Simulation summary

Pb<sub>2</sub>Fe<sub>2</sub>OS<sub>2</sub>F<sub>2</sub> (I4/mmm), at 2 GPa by DFT (PBEsol) (remark: doubtful: two programs disagree under PBEsol) -> spin polarization ratio near the Fermi energy -22.73 %
CaCuZn<sub>2</sub> (R3m) by HSE06 hybrid DFT -> volume 21 A^3/atom
Mg3CdSTe3 (R3m), on the lattice of Mg3ZnSTe3 by DFT (PBEsol) (remark: without LO-TO splitting) -> highest optical phonon frequency at Γ 331 cm^-1
TaB (Cmcm), +1.5% uniaxial strain along [001] by r2SCAN meta-GGA -> mean density of states in a window of roughly ±0.2 eV centred on E<sub>F</sub> 0.196 states/eV per atom, Fermi velocity averaged over the Fermi surface 6.730 10⁵ m/s, strain-induced change in total energy 3.830 meV per atom, uniaxial tensile stress (negative in compression) 7.393 GPa
ordered Ti<sub>0.5</sub>Zr<sub>0.5</sub>O<sub>2</sub> (Pmc2<sub>1</sub>) by MACE-MPA-0+D3(BJ) (machine-learned potential) -> enthalpy of formation -3.2 eV atom⁻¹ [lab value: ZrTiO4 (alloy, Pbcn): formation enthalpy = -2024 kJ/mol (298.15 K, oxide-melt solution calorimetry)]
KNaHOCl (Pm) by HSE06 hybrid DFT (remark: doubtful: it includes the strain energy of another functional's geometry) -> enthalpy of formation -1.6 eV atom⁻¹
ordered GaP<sub>0.6</sub>As<sub>0.4</sub> (I-4m2) by r2SCAN meta-GGA -> theoretical density 4.630 g/cm³, mean NN distance 2.386 Å, lattice constant a 3.917 Å, cell length c 27.66 Å, average Ga-site bond length (4 nearest neighbors) 2.398 Å
K<sub>4</sub>Pd<sub>2</sub>SO<sub>5</sub> (Cm) by HSE06 hybrid DFT -> theoretical density 4.272 g/cm³, mean NN distance 2.236 Å, lattice constant a 5.769 Å, lattice constant b 10.29 Å, cell length c 6.945 Å, conventional unit cell angle β 114.8 °